Q: What does r2SCAN give for substitutional In on the Ru site (In_Ru) (14-fold site) in Ru2PtNiAl4 (No. 99) (1 out of 8)?
A: The density of states within about 0.4 eV of the Fermi level is 0.302 states/eV per atom.

Q: What does r2SCAN give for Ti4TaRu3Cu2(11-20) (No. 160) (4.3-Å-thick slab)?
A: The surface energy is 2.10 J/m2.

Task: estimate the PBEsol result for MgNi4As2(001) (No. 136) (3.7-Å-thick slab).
Answer: calculated band gap 0.00 eV

Q: What does HSE06 give for BaAu2SiSe4(001) (No. 23) (4.1-Å-thick slab)?
A: The calculated smallest direct gap is 2.863 eV.

Task: estimate the PBEsol result for Mg2InN(11-20) (No. 166) (4.8-Å-thick slab).
Answer: density of states within about 0.2 eV of the Fermi level 0.342 states/eV per atom

Q: What does HSE06 give for substitutional Cd on the Al site (Cd_Al) in Sc3CoAl3Sn2 (No. 157) (1 out of 9)?
A: The density of states within about 0.4 eV of the Fermi level is 0.252 states/eV per atom.

Q: What does DD-r²SCANH give for K2TeI2Br2 (Fmmm)?
A: The calculated band gap is 3.15 eV.

Task: estimate the r2SCAN result for M-type GdTaO4.
Answer: net moment 1.17 μB/atom
In the lab, it shows a saturation moment per atom of 1.147 μB (powder, saturating magnetisation at 2 K and 9 T).

Task: estimate the r2SCAN result for substitutional Te on the As site (Te_As) (next to 1 Al and 3 Ga) in Ga2Al4N3As3 (No. 156) (1 out of 9).
Answer: lattice constant a 3.586 Å, lattice constant c 17.89 Å, mean distance from the doped site to its 4 nearest neighbours 2.597 Å and change in volume per atom 2.469 %

Task: estimate the r2SCAN result for TiAlV2C4 (No. 12).
Answer: density of states within about 0.2 eV of the Fermi level 0.292 states/eV per atom

Q: What does r2SCAN give for Sc2CoAs (No. 38)?
A: The density of states within about 0.4 eV of the Fermi level is 0.686 states/eV per atom.

Task: estimate the PBEsol result for YVO3(100) (No. 62) (5.6-Å-thick slab).
Answer: net moment 0.40 μB/atom